Simulation summary

We ran optB88-vdW on C7H6FN3O4S2 (P1) and found that its calculated Eg is 3.5 eV.
When Cd2Al2Se3Te2 (P-3m1) is calculated with HSE06+D3, the calculated Eg is 1.8 eV.
We ran HSE on YMnPtP₂ (I4̄m2, no. 119) and found that its calculated Eg is 0.0 eV.
When C₅H₁₀N₁₀O₂ (P1̄, no. 2) (at 1 GPa) is calculated with HSE06+D3, the calculated Eg is 4.6 eV.
When MgReF₆ (R3̄, no. 148) (at 10 GPa) is calculated with evGW0@r2SCAN, the calculated Eg is 6.5 eV.
We ran RS-DDH on brookite TiO2 (Pbca) and found that its calculated Eg is 3.7 eV. When it is measured, the band gap is 3.2 eV (brookite, direct).
We ran WC on Mg₂Zn₃S₂Te₃ (R3m, no. 160) and found that its calculated Eg is 0.8 eV.
We ran GGA-PBEsol on GaPO₄ (C2/m, no. 12) (on the lattice of GaVO4) and found that its calculated Eg is 1.0 eV. Experimentally, unstrained GaPO4 (P3121) has a band gap of 7.1 eV.
We ran HSE06+D3(BJ) on C6Cl4O2 (P21/c) and found that its calculated Eg is 2.5 eV.
When BaSn6 (Cmcm) is calculated with GGA-PBEsol, the calculated Eg is 0.0 eV.
We ran GGA-PBEsol on Li₂MnSiSe₄ (I4̄2m, no. 121) (+0.75% biaxial strain in the (001) plane) and found that its calculated Eg is 1.0 eV.
We ran r²SCAN on Al₈N₂AsP₃Sb₂ (C2, no. 5) (on the lattice of Ga8N2AsP3Sb2) and found that its calculated Eg is 1.2 eV.
We ran PBEsol+DMFT on SmCo₃B₂ (P6/mmm, no. 191) (-3.6% uniaxial strain along [0001]) (remark: 4f levels left out) and found that its calculated Eg is 0.0 eV.
When CaTiGe₂O₇ (C2, no. 5) (-1% biaxial strain in the (001) plane) is calculated with r²SCAN, the calculated Eg is 3.6 eV.
When Co₂ZrSi₂ (I4/mmm, no. 139) (+3% biaxial strain in the (100) plane, other dimensions held) is calculated with GGA-PBEsol, the calculated Eg is 0.0 eV.
We ran HSE03 on Ca₃SiO (Imma, no. 74) (-1.5% biaxial strain in the (010) plane) and found that its calculated Eg is 0.3 eV. Measurements on unstrained Ca3SiO (Imma) find a band gap of 0.87 eV (powder, diffuse reflectance).
When MgHg₂ZnTe₄ (R3m, no. 160) (R3m order with 30% unlike pairs) is calculated with GGA-PBEsol, the calculated Eg is 0.0 eV.
When Hg₂Sn₂TeSSe₂ (Cm, no. 8) (on the lattice of Pb2Sn2TeSSe2) is calculated with rev-vdW-DF2, the calculated Eg is 0.0 eV.
We ran r²SCAN on Ti3RuCoCu (P4mm) and found that its calculated Eg is 0.0 eV.
When C₁₀H₆S₂ (P1̄, no. 2) (at 1.5 GPa) is calculated with rVV10, the calculated Eg is 2.1 eV.
When zinc blende CdS (F4̄3m, no. 216) (+1.5% shear strain between [110] and [001]) is calculated with HSE, the calculated Eg is 2.1 eV. As measured, unstrained CdS (sphalerite, F-43m) has a band gap of 2.42 eV (298 K).
We ran GLLB-SC on Sr₂Ca₂SiGe (Imma, no. 74) and found that its calculated Eg is 1.3 eV.
We ran HSE on FeMnS3 (P21/m) and found that its calculated Eg is 0.0 eV.
When SrZn7O8 (P3m1) (on the lattice of CaZn7O8) is calculated with MS0, the calculated Eg is 1.3 eV.